Computed values

[HSE06+D3(BJ)-ATM] HfZrTi₂O₈ (Pmm2), +3.6% uniaxial deformation along [001], cell otherwise fixed: theoretical minimum vertical band gap = 3.739 eV
[vdW-DF] BaPbSn2O6 (Amm2), on the lattice of SrPbSn2O6 (remark: doubtful: the gap is so narrow that the bands may be crossed or inverted): theoretical minimum vertical band gap = 0.741 eV
[GGA-PBEsol] PdNiSi2 (P4mm) (remark: without LO-TO splitting): maximum zone-center phonon frequency (no LO-TO splitting) = 393 1/cm
[LDA] Ge8S2Se5Te (Pm), +1% uniaxial strain along [100]: hole effective mass mh* harmonically averaged over directions = 0.421 m_0
[GGA-PBEsol] GaAlPSb (I212121): conduction-band effective mass = 0.09 m_0
[r²SCAN] Ta₄WS₈ (P3̄m1) (remark: doubtful: it includes the strain energy of another functional's geometry): formation energy from the elements = -1.0 eV atom⁻¹
[SevenNet-l3i5 (machine-learned potential)] ordered Sn₀.₂₅Si₀.₇₅C (Amm2), uniaxial [100] strain of +1.6%: strain energy = 2.837 meV per atom, uniaxial tensile stress (negative in compression) = 4.793 GPa
[GGA-PBEsol] TiWAl (P6̄m2), at 5 GPa: volume change = -2.731 %
[GFN1-xTB (tight binding)] In4PAs2Sb (P3m1), P3m1 order with 20% unlike pairs: mean atomic volume = 29 Å3/atom
[rigid-ion Morse (force field)] Mg2SiO4 (Fd-3m) (remark: without LO-TO splitting): maximum zone-center phonon frequency (no LO-TO splitting) = 881 1/cm [lab value: highest zone-centre phonon 834 cm⁻¹ (Raman)]
[GGA-PBEsol] K2AgVSe4 (Fddd): theoretical minimum vertical band gap = 1.040 eV
[r²SCAN] TaVN (P3m1): DOS near EF (about ±0.2 eV) = 0.484 states/eV per atom, average vF = 4.683 10⁵ m/s